DFT results

With r²SCAN+D4, we obtain for tetradymite-type Sb2Te2Se in R-3m a heat of formation of -0.19 eV atom⁻¹.
Calculations on Zn4Si2O7(OH)2·H2O in Imm2 with HSE yield a computed smallest direct band-gap energy Eg,dir of 5.46 eV.
With vdW-DF-cx, we obtain for orthorhombic LaTe3 in Cmcm, no. 63 a V/N of 31.4 Å3/atom.
With vdW-DF-cx, we obtain for CdI2-type PdTe2 a V/N of 24.1 Å3/atom. Experiment gives it a volume of 23.90 Å³/atom (113 K, diffraction).
With r²SCAN+rVV10, we obtain for monoclinic C2Te2F6 in P21/c, no. 14 a heat of formation of -1.29 eV atom⁻¹.
Calculations on GaAlN2 in Pmc21 with HSE yield a computed smallest direct band-gap energy Eg,dir of 4.38 eV, a computed band gap including spin-orbit coupling of 4.38 eV, a D_calc of 4.76 g/cc and an energy relative to the most stable decomposition products of 3 meV per atom.
With r²SCAN, we obtain for tetragonal ScRh4Cd3 in I4/mmm, no. 139 a D_calc of 10.16 g/cc, an energy relative to the most stable decomposition products of 16 meV per atom, an E_coh per atom of 4.04 eV atom⁻¹ and a total DOS at the Fermi energy of 0.40 per eV per atom.
Calculations on orthorhombic Ru2Sn in Pnma, no. 62 with r²SCAN yield a magnetization M of 0.00 μB per atom.
Calculations on an antimony substitutional on tellurium (Sb_Te) in rhombohedral Cd4ZnTe5 in R3m, no. 160 with the study of a defect (r²SCAN+rVV10, against HSE06's band edges, with one trapped carrier's self-interaction removed) yield a defect formation energy E_f (EF at midgap, most favorable chemical potentials) of 0.62 eV.
Calculations on orthorhombic Ba3P4 in Fdd2, no. 43 with r²SCAN yield a magnetization M of 0.00 μB per atom.
With r²SCAN, we obtain for monoclinic Rh6Al19 in C2/m, no. 12 a V/N of 15.7 Å3/atom.
Calculations on CaCrO4·H2O in Pbca with HSE yield a computed smallest direct band-gap energy Eg,dir of 4.34 eV.
Calculations on a single oxygen impurity atom in V4AlC3 MAX phase with r²SCAN yield a ΔH_sol(O on C site) of -3.12 eV, a solution energy of O on the C site at saturation of 2.27 eV and a ΔV per O-for-C substitution of 1.8 Å³.
Calculations on orthorhombic CsOsO3N in Pnma, no. 62 with r²SCAN yield a heat of formation of -1.08 eV atom⁻¹.
With GGA-PBEsol, we obtain for HfRuGe2 in Pbam a V/N of 15.8 Å3/atom.
With r²SCAN, we obtain for orthorhombic Mo3Mn3B4 in Amm2, no. 38 a heat of formation of -0.44 eV atom⁻¹.